HP3-silicon(IV) sulfide; rev-vdW-DF2; lowest zone-center optical phonon frequency (negative if imaginary) 125.4 1/cm; average lattice thermal conductivity at 300 K 12.05 W/(m·K); κ_lat ⊥ c at 300 K 10.51 W/(m·K); κ_L along the c axis at 300 K 15.15 W/(m·K); κ_l,avg (300 K, no isotope scattering) 12.27 W/(m·K)
Hg2Zn2Se3S [C2]; DFT (r2SCAN); calculated band gap E_g 0.55 eV
GaAl4N5 [I-4], at 5 GPa; DFT (r2SCAN); lowest zone-center optical phonon frequency (negative if imaginary) 258.1 1/cm; average lattice thermal conductivity at 300 K 116.4 W/(m·K); κ_lat ⊥ c at 300 K 119.8 W/(m·K); κ_L along the c axis at 300 K 109.6 W/(m·K); κ_l,avg (300 K, no isotope scattering) 120.8 W/(m·K)
Ag2InAlTe4 [I-4]; DFT (PBEsol) (remark: doubtful); total (electronic + ionic) dielectric constant 12.9
SrIn5 [P6/mmm], shear strain of +2.25% between the [11-20] and [0001] directions; PET-MAD-S 1.6 (machine-learned potential); strain energy 0.832 meV atom⁻¹; shearing stress 0.409 GPa
EuCu2Sn2 [C2/m], on the lattice of CaCu2Sn2; DFT (r2SCAN); near-E_F spin polarization 62.19 %; max. atomic spin moment m_s 6.830 μB
α-BFO, [0001] axis strained uniaxially by -1.5%; TM; volume per atom 12.1 Å³ per atom; vs expt.: unstrained BiFeO3 (R3c): volume = 12.46 Å³/atom (298 K, diffraction)
Ag2HgSiSe2Te2 [Fmm2]; DFT (PBEsol); volume per atom 27.8 Å³ per atom
Al2B3P4Sb [R3m]; DFT (r2SCAN); crystallographic density D_x 3.351 g cm⁻³; average nearest-neighbor distance 2.117 Å; a 3.574 Å; unit cell dimension c 44.62 Å; mean distance between the antimony site and the 4 closest atoms 2.235 Å
MgAu5Al [P4/mmm]; DFT (r2SCAN); calculated band gap E_g 0.00 eV
MgZn6Se7 [R3m]; r2SCANh; calculated minimum vertical band gap 2.551 eV
AuNi2In [I-4m2]; DFT (PBEsol); lowest zone-center optical phonon frequency (negative if imaginary) 122.9 1/cm; phonon resistivity ρ_ph perpendicular to c at T = 300 K 10.06 μΩ cm; ρ_ph(300 K) along c 5.793 μΩ cm; λ_ep 0.170; mean free path of electrons at 300 K 12.94 nm
Ag2CuIn [Pmm2]; DFT (PBEsol); lowest zone-center optical phonon frequency (negative if imaginary) 88.74 1/cm
Mg3Cu2In [P4/mmm], under biaxial strain of +0.75% in the (001) plane; DFT (r2SCAN) (remark: doubtful: the k-mesh, or the interpolation on it, may be too coarse); strain energy 1.025 meV atom⁻¹; average of the two in-plane principal stresses (tension taken as positive) 0.674 GPa
Ba4SiGeO4Se4 [Pm]; vdW-DF2; volume per atom 25.4 Å³ per atom
BaCaAg2As2 [P-3m1], under biaxial strain of -2% in the (11-20) plane; hybrid DFT (HSE06); calculated minimum vertical band gap 0.536 eV; strain energy 6.795 meV atom⁻¹; average of the two in-plane principal stresses (tension taken as positive) -2.265 GPa